Calculated properties

Compound & Space group & System & experimental value & Functional & Calculated energy band gap [eV] \\
\hline
RbCrVCl6 & P-31c & - & - & WC & 0.48 \\
MoH₃F₃ & R3m & 8 GPa & - & evGW0@r²SCAN & 5.43 \\
Ag₅MgSr & I4̄m2 & -0.5% (001) biaxial strain & - & AM05 & 0.00 \\
Sn₂MgPbS₄ & Cmmm & - & - & hybrid DFT (HSE06) & 0.00 \\
Mo₃Ti₅C₂N₂ & C2 & shear strain of +6.75% between the [100] and [010] directions & - & DFT (PBEsol) & 0.00 \\
Al₂Se₃S₂ & Cm & with the lattice vectors of Ga₂Se₃S₂ & - & DFT (LDA) & 1.69 \\
Bi2Te3-type In2Te3 & R-3m & +2.25% uniaxial strain along [11-20] & unstrained In2Te3 (α, F-43m): band gap = 1.1 eV (298 K) & r²SCAN+rVV10 & 0.00 \\
ordered Al₂Te₁.₅Se₁.₅ & Cm & - & - & SCAN & 2.59 \\
GdY3Lu4O12 & Pm & - & - & HISS & 7.04 \\
Al₂In₂Li₄Se₃S₅ & P1 & (100) in-plane biaxial strain of +1%, no out-of-plane cell relaxation & - & DFT (PBEsol) & 2.45 \\
Zr₃SnPb₂O₉ & P4/mmm & - & - & PBE0 & 3.82 \\
CsCl-type AlPt & - & - & AlPt (P213): band gap = 0 eV (a metal, no gap) & GW (G0W0 from PBEsol) & 0.00 \\
Al₃Ga₄SbAs₆ & R3m & - & - & hybrid DFT (HSE06) & 0.75 \\
ThBi & R-3m & +2% uniaxial strain along [0001], other dimensions held & - & DFT (PBEsol) & 0.00 \\
GaIn₇Te₃Se₅ & P3m1 & +3% (0001) biaxial strain & - & HSE06+D3 & 0.31 \\
ZnIrLaCa & Amm2 & -2.25% strain along the [001] axis, no transverse cell relaxation & - & hybrid DFT (HSE06) & 0.00 \\
Au₂Ge₃ & P6₃/mmc & - & - & HSEsol & 0.00 \\
SnHf₂SiO₈ & P2/m & - & - & DFT (PBEsol) & 2.26 \\
corundum-type vanadium(III) oxide & R3̄c & shear strain of +3.38% between the [0001] and [112̄0] directions & unstrained V2O3 (monoclinic, antiferromagnetic insulator, C2/c): band gap = 0.75 eV (single crystal, optical conductivity) & DFT (PBEsol) & 0.00 \\
PdFeCl4 & I-4 & spins up-down-up-down & - & hybrid DFT (HSE06) & 1.88 \\
HfSn₂F₈ & C2/m & +1.5% (001) biaxial strain & - & DSH & 6.83 \\
GaAlTeSSe & Pc & shear strain of +3.38% between the [100] and [010] directions & - & hybrid DFT (HSE06) & 2.70 \\
chalcopyrite AIS & I4̄2d & - & band gap = 1.87 eV (300 K) & hybrid DFT (HSE06) & 1.55 \\
In₄Pb₃O₉ & R32 & - & - & DFT (r2SCAN) & 2.24 \\